Simulation summary

- TaNbC (P3m1), neutral Ta vacancy, 27-atom cell: r2SCAN meta-GGA density of states within about 0.4 eV of the Fermi level 0.421 states/eV per atom
- beta-Ga2O3 (C2/m), (001) surface, 5.7 Å film: GGA-PBE ionization energy 6.78 eV
- β-GaSe (P63/mmc): PBE+D3(BJ) volume 24.6 Å³/atom; vs experiment: volume 24.24 Å³/atom (diffraction)
- ZnCd3Te4 (P-43m): HSE06@PBE calculated band gap 1.60 eV
- Bi$_2$FeAlO$_6$ (R3), point defect Sn$_\text{Bi}$ (site 2 of 2), substitution level 1/8: B3LYP (remark: not the ground state) calculated widest gap near the Fermi level 1.848 eV, calculated gap between filled and empty levels 0.812 eV, net spin moment of the cell 19 μB, largest spin moment on one atom 4.119 μB
- Y$_2$Pd$_2$Pb (P4/mbm), (100) facet, 7.7 Å thick film: r2SCAN meta-GGA work function 3.18 eV
- antifluorite K$_2$S, (111) facet, 12.9 Å thick film: LAK (remark: doubtful: it includes the strain energy of another functional's geometry) surface energy 0.23 J/m2
- Y2Sc2InN5 (I4/mmm): rSCAN formation energy -1.62 eV/atom